Computed values

Compound, Space group, Case, Method, Remark, Result, measured
ordered Y3Sc0.5In0.5N4, C2/m, -1% isotropic strain within the (001) plane, SevenNet-0 (machine-learned potential), -, "strain energy per atom 2.660 meV/atom; average in-plane normal stress (+ tensile, − compressive) -3.018 GPa", -
β-Nb2C, P-31m, uniaxial strain ε = -1% along [11-20], PET-OMAD-S (machine-learned potential), -, strain energy per atom 1.020 meV/atom; stress along the uniaxial loading direction (positive for tension) -2.344 GPa, -
ScCo2C, P6222, at 10 GPa, DFT-r2SCAN, -, DOS within ~0.4 eV of E_F 0.778 states/eV per atom, -
HfZnLaAs3, P2_1/m, uniaxial strain ε = +1.2% along [001], DFT-r2SCAN, -, DOS within ~0.4 eV of E_F 0.111 states/eV per atom; strain energy per atom 0.892 meV/atom; stress along the uniaxial loading direction (positive for tension) 1.004 GPa, -
Rh3Ti, Pm-3m, -, DFT (LDA), "doubtful: the k-mesh, or the interpolation on it, may be too coarse", DOS within ~0.2 eV of E_F 0.957 states/eV per atom, -
SnZn2Ba2, C2/c, -, DFT-PBEsol, -, DOS within ~0.2 eV of E_F 0.691 states/eV per atom; isotropic shear modulus μ (Hill approximation) 13.86 GPa; Young's modulus E in the Hill approximation 36.53 GPa; VRH Poisson's ratio 0.318; v_L (polycrystal) 2.944 km/s; isotropic aggregate V_S 1.521 km/s, -
TiWCo9Cu, R3m, -, PBEsol+DMFT, -, highest long-lived on-site d-electron moment in the paramagnetic (PM) phase 0.704 Bohr magnetons; maximum instantaneous local moment of a d shell 1.611 Bohr magnetons; mass enhancement factor 1.951, -
PtSSe, P3m1, uniaxial strain ε = +1% along [11-20], r²SCAN+D3(BJ), -, mean strain normal to the load axis -0.512 %, -
Au2CoSn, F-43m, -, optPBE-vdW, -, net magnetization 0.3 μB per atom, -
Ti2WGe3, Amm2, -, PET-OMat-S (machine-learned potential), -, frequency of the lowest Γ-point optical mode (negative values denote imaginary frequencies) 72.28 cm^-1, -
RhIrBaO6, P312, -, optPBE-vdW, "doubtful: the average over energy may be far from the value at the Fermi level itself, and can even change the other way", DOS within ~0.2 eV of E_F 0.704 states/eV per atom, -
Ga2La4O, I4/mmm, -, MGGAC, -, DOS within ~0.2 eV of E_F 0.604 states/eV per atom, -
TaSe5, Cmcm, 4.5 GPa, r²SCAN+D3(BJ)-ATM, -, DOS within ~0.4 eV of E_F 0.319 states/eV per atom, -
TaAgF6, P4_2/mcm, -, r²SCAN0+SOC, -, calculated minimum vertical band gap 6.579 eV, -
Ag2CaSi2, I4/mmm, "under biaxial strain of +2.4% in the (100) plane, other dimensions fixed", r²SCAN+rVV10, -, calculated bandgap 0.0 eV, -
NiPtCo2Si4, Amm2, -, PET-OMat-S (machine-learned potential), -, incompressibility 189 GPa, -
ordered NiGe0.5Si0.5, P2_1/m, "under biaxial strain of +2% in the (001) plane, other dimensions fixed", DFT-PBEsol, -, "DOS within ~0.2 eV of E_F 0.274 states/eV per atom; strain energy per atom 11.81 meV/atom; average in-plane normal stress (+ tensile, − compressive) 7.285 GPa", -
Ta2Se, P4/nmm, -3% isotropic strain within the (001) plane, rVV10, -, average volume per atom 19 Å³ per atom, unstrained Ta2Se (P4/nmm): volume = 18.67 Å³/atom (diffraction)
Mo5Ta2, R-3m, +2% isotropic strain within the (10-10) plane, DFT-r2SCAN, -, out-of-plane strain ε_⊥ for the (10-10) orientation -1.743 %, -
Al2CoCu2Nb, Pmma, uniaxial strain ε = -1% along [010], DFT (LDA), -, DOS within ~0.4 eV of E_F 0.538 states/eV per atom; strain energy per atom 0.300 meV/atom; stress along the uniaxial loading direction (positive for tension) -0.843 GPa, -
BiRu2O6, P-31m, +1% isotropic strain within the (0001) plane, LAK, -, calculated bandgap 0.0 eV, -
hexagonal close-packed Ar, -, 4 GPa, HSE06+D3, -, volumetric change -35.81 %, -
Pb3CaGe2O8, C2, -, DD-r²SCANH, -, calculated bandgap 4.8 eV, -
H8P2ClF, F-43m, -, WC, -, average volume per atom 10 Å³ per atom, -
C14H20CuF12N2O2, P2/c, 1.5 GPa, TASK, -, largest single-site spin moment (m_max) 0.578 Bohr magnetons, -
PbSe3, P21/m, -, r²SCAN+rVV10, -, lattice constant a 6.073 Å; b lattice parameter 4.200 Å; c lattice constant 9.643 Å; crystal density 6.224 g/cm^3; avg. NN distance r_NN 2.530 Å; cell angle beta (conventional cell) 105.6 °, -
AlIn2NAs2, P-3m1, -, DFT-PBEsol, -, DOS within ~0.2 eV of E_F 0.351 states/eV per atom; isotropic shear modulus μ (Hill approximation) 34.07 GPa; Young's modulus E in the Hill approximation 91.25 GPa; elastic stiffness constant C11 136.1 GPa; elastic stiffness constant C12 85.22 GPa; elastic stiffness constant C13 65.96 GPa, -
NbTi7S8, P-6m2, -, rev-vdW-DF2, -, DOS within ~0.4 eV of E_F 0.414 states/eV per atom, -
InOsHf2, P4/mmm, -, HSE12, doubtful, DOS within ~0.2 eV of E_F 0.521 states/eV per atom; mean Fermi velocity ⟨v_F⟩ 4.054 10⁵ m/s, -
ordered Mg0.4Hg0.6Se0.8Te0.2, Imm2, -, DFT-HSE06, -, "crystal density 6.165 g/cm^3; avg. NN distance r_NN 2.652 Å; lattice constant a 4.384 Å; b lattice parameter 4.391 Å; c lattice constant 30.61 Å; ⟨d_NN⟩ (Hg site, 4-fold coordination) 2.702 Å", -
VSnF5, Immm, "collinear AFM, moments changing sign from one (001) plane to the next", DFT-r2SCAN, -, net magnetization 0.0 μB per atom, -
Hf2C, P-3m1, -, PET-MAD-S 1.6 (machine-learned potential), -, elastic stiffness constant C11 248.1 GPa; elastic stiffness constant C12 49.18 GPa; elastic stiffness constant C13 30.52 GPa; elastic stiffness constant C33 268.6 GPa; elastic stiffness constant C44 -54.68 GPa, -